{"formula": "AlGeTe3", "sg": "P-31m", "xc": "rev-vdW-DF2", "remark": "without LO-TO splitting", "highest zone-center phonon frequency [cm-1]": 279}
{"formula": "ordered SnS0.8Se0.2", "sg": "No. 166", "case": "same cell size and shape as Pb5S4Se", "xc": "r²SCAN", "remark": "without LO-TO splitting", "highest zone-center phonon frequency [cm-1]": 205}
{"formula": "RbCuTe", "sg": "No. 194", "xc": "r²SCAN", "remark": "without LO-TO splitting", "highest zone-center phonon frequency [cm-1]": 175}
{"formula": "VPtAl2", "sg": "No. 123", "xc": "HSE", "remark": "without LO-TO splitting", "highest zone-center phonon frequency [cm-1]": 379}
{"formula": "MnNi5", "sg": "No. 65", "xc": "MACE-MPA-0 (machine-learned potential)", "remark": "without LO-TO splitting", "highest zone-center phonon frequency [cm-1]": 251}
{"formula": "RbCd4P2As", "sg": "No. 166", "xc": "GGA-PBEsol", "remark": "without LO-TO splitting", "highest zone-center phonon frequency [cm-1]": 271}
{"formula": "Ba2BiNbO6", "sg": "No. 12", "xc": "r2SCAN+D3(BJ)-ATM", "remark": "without LO-TO splitting", "highest zone-center phonon frequency [cm-1]": 757}
{"formula": "Mo2SSe2Te", "sg": "R3m", "xc": "MACE-MPA-0+D3(BJ) (machine-learned potential)", "remark": "without LO-TO splitting", "highest zone-center phonon frequency [cm-1]": 405}
{"formula": "BaCaAg2AsP", "sg": "No. 12", "xc": "MACE-MPA-0 (machine-learned potential)", "remark": "without LO-TO splitting", "highest zone-center phonon frequency [cm-1]": 238}
{"formula": "WPt3", "sg": "No. 139", "case": "under 5 GPa", "xc": "EAM (force field)", "remark": "without LO-TO splitting", "highest zone-center phonon frequency [cm-1]": 163}
{"formula": "4H-SnSe2", "xc": "optB88-vdW", "remark": "without LO-TO splitting", "highest zone-center phonon frequency [cm-1]": 233}
{"formula": "ordered Ge0.3Si0.7", "sg": "No. 160", "xc": "GGA-PBEsol", "remark": "without LO-TO splitting", "highest zone-center phonon frequency [cm-1]": 490, "lab value": "Ge0.3Si0.7 (alloy, Fd-3m): highest zone-centre phonon = 499 cm⁻¹ (film, Raman)"}
{"formula": "NaCO3", "sg": "R-3c", "xc": "SevenNet-l3i5 (machine-learned potential)", "remark": "without LO-TO splitting", "highest zone-center phonon frequency [cm-1]": 1388}
{"formula": "TiMo3S6Te2", "sg": "No. 156", "case": "ε_biax = +3% in the (0001) plane", "xc": "rVV10", "remark": "without LO-TO splitting", "highest zone-center phonon frequency [cm-1]": 392}
{"formula": "Y3InO", "sg": "No. 221", "xc": "PET-OMAD-S (machine-learned potential)", "remark": "without LO-TO splitting", "highest zone-center phonon frequency [cm-1]": 424}
{"formula": "CdHgSeTe", "sg": "No. 6", "case": "uniaxial strain ∥ [001]: +1.6%", "xc": "r²SCAN", "remark": "without LO-TO splitting", "highest zone-center phonon frequency [cm-1]": 168}
{"formula": "α-WP2", "case": "uniaxial strain ∥ [100]: +3%", "xc": "PET-MAD-S 1.6 (machine-learned potential)", "remark": "without LO-TO splitting", "highest zone-center phonon frequency [cm-1]": 403, "lab value": "unstrained WP2 (C2/m): highest zone-centre phonon = 508 cm⁻¹ (single crystal, Raman scattering)"}
{"formula": "SrCaNI", "sg": "P-6m2", "xc": "GGA-PBEsol", "remark": "without LO-TO splitting", "highest zone-center phonon frequency [cm-1]": 438}
{"formula": "Sn2PbSi", "sg": "No. 187", "case": "same cell size and shape as Sn2GeSi", "xc": "HSE", "remark": "without LO-TO splitting", "highest zone-center phonon frequency [cm-1]": 483}
{"formula": "HfCu2Zn", "sg": "P4/mmm", "xc": "PET-MAD-S 1.6 (machine-learned potential)", "remark": "without LO-TO splitting", "highest zone-center phonon frequency [cm-1]": 197}
{"formula": "Ru3Zn", "sg": "No. 187", "xc": "GGA-PBEsol", "remark": "without LO-TO splitting", "highest zone-center phonon frequency [cm-1]": 283}
{"formula": "In2Ga2AlAs5", "sg": "No. 119", "xc": "GGA-PBEsol", "remark": "without LO-TO splitting", "highest zone-center phonon frequency [cm-1]": 358}
{"formula": "CoNi2Cu", "sg": "No. 166", "xc": "PET-OMat-S (machine-learned potential)", "remark": "without LO-TO splitting", "highest zone-center phonon frequency [cm-1]": 289}
{"formula": "TiRuZnSn", "sg": "No. 119", "xc": "PET-OMAD-S (machine-learned potential)", "remark": "without LO-TO splitting", "highest zone-center phonon frequency [cm-1]": 249}